compound & space group & theory & remark & result & experimental value \\
\hline
MgPb$_4$Se$_2$Te$_3$ & R3m, #160 & HISS & - & calculated band gap 0.98 eV & - \\
WB2 & Pmmn & TM & - & volume 9.4 Å³ per atom & WB2 (P6/mmm): volume 8.03 Å³/atom (diffraction) \\
W$_2$HfTiN$_4$ & Pmm2, #25 & MACE-MPA-0 (machine-learned potential) & without LO-TO splitting & top optical phonon 534 cm⁻¹ & - \\
Ba5SrSe2Te4 & C2/m & PBEsol & - & volume 38.7 Å³ per atom & - \\